HfPtS8Sn2 in P3m1, under biaxial strain of +3.6% in the (0001) plane
functional: GW (G₀W₀@HSE06)
computed band-gap energy: 1.5 eV

Cu6MnRh2 in C2/m
functional: SevenNet-0 (machine-learned potential)
atomic volume: 13 Å3/atom

CoO2Pt in R-3m, -3% [1-100] uniaxial strain
functional: HSE06
mean density of states in a window of roughly ±0.2 eV centred on EF: 0.066 states/eV per atom
energy relative to the unstrained structure: 6.034 meV/atom
axial stress under uniaxial loading (tensile positive): -8.025 GPa

MnFe2MgN in P4/mmm
functional: LDA
remark: doubtful
atomic volume: 10 Å3/atom

Bi3SbSe2Te4 in Pm
functional: rev-vdW-DF2
remark: doubtful
imaginary part of the refractive index at 589 nm: 5.614

Ni2P (dinickel phosphide) in I4/mcm
functional: SCAN
remark: doubtful: it includes the strain energy of another functional's geometry
E_form: -0.3 eV atom⁻¹
experiment: Ni2P (P-62m): formation enthalpy -44 kcal/mol (298 K)

BiCd2Cs2Sb in P4mm
functional: PET-OMAD-S (machine-learned potential)
remark: without LO-TO splitting
highest Γ-point phonon frequency: 129 cm^-1

Co5Ge2Ni2Si2 in P3m1
functional: MACE-MPA-0 (machine-learned potential)
atomic volume: 12 Å3/atom

Ca4S3 in R-3m
functional: HSE06
atomic volume: 26 Å3/atom

ClNdO4Sb2 in P4/mmm
functional: PBEsol
computed band-gap energy: 0.0 eV

Fe5Co2Pt in R3m, +4.5% biaxial strain in the (0001) plane
functional: PBEsol
a-axis length: 4.219 angstrom
c-axis length: 19.42 angstrom
mass per unit volume: 9.854 g/cm3
average nearest-neighbor distance ⟨dNN⟩: 2.365 angstrom
shortest Pt–neighbor distance in the first coordination shell: 2.504 angstrom
maximum first-shell Pt–neighbour separation r_max: 2.925 angstrom

MgSn2O3 in P4mm
functional: LDA
remark: doubtful: it includes the strain energy of another functional's geometry
E_form: -1.9 eV atom⁻¹

CrCsO8S2 in P-3
functional: WC
total magnetic moment per atom: 0.2 μB/atom
experiment: saturation moment per atom 0.25 μB (powder, 1.8 K, magnetisation against field)

Ga2AlB2P5 in R3m, +2% uniaxial strain along [0001], other dimensions held
functional: PET-OMAD-S (machine-learned potential)
energy relative to the unstrained structure: 4.794 meV/atom
axial stress under uniaxial loading (tensile positive): 4.519 GPa

InN3ScY in Imm2
functional: PET-OMAD-S+D3(BJ) (machine-learned potential)
E_form: -1.3 eV atom⁻¹

AlPt6Y2 in C2/m
functional: PET-OMat-S (machine-learned potential)
atomic volume: 18 Å3/atom

O4V2Zn in R3m, non-spin-polarized
functional: PBEsol
atomic volume: 10 Å3/atom
experiment: O4V2Zn (Fd-3m): volume 10.62 Å³/atom (diffraction)

Sr2BiTaO6 in Fm-3m
functional: r2SCAN
E_form: -2.7 eV atom⁻¹

Ca3SnF2 in Cmcm
functional: r2SCAN
remark: doubtful
reciprocal of the direction-averaged inverse hole effective mass: 0.556 m0

GaMn7 in I4/mmm
functional: PBEsol
bulk modulus K: 239 GPa

SeS in P1, +1% biaxial strain in the (001) plane
functional: PBEsol+D3(BJ)
electron band mass: 0.86 m0

GaSiZr6 in P-6m2
functional: PET-OMAD-S (machine-learned potential)
E_form: -0.4 eV atom⁻¹

Mg4LaIn3 in P4/mmm
functional: HSE06
elastic tensor component C33: 76.64 GPa
elastic tensor component C44: 28.59 GPa
polycrystalline Poisson's ratio ν (Hill average): 0.257
isotropic aggregate VP: 4.205 km/s
transverse acoustic velocity vT in polycrystalline form: 2.405 km/s
Debye temperature from elastic wave velocities: 267.1 K

Al2CoFe4 in R-3m, pressure: 2 GPa
functional: r2SCAN
total magnetic moment per atom: 1.4 μB/atom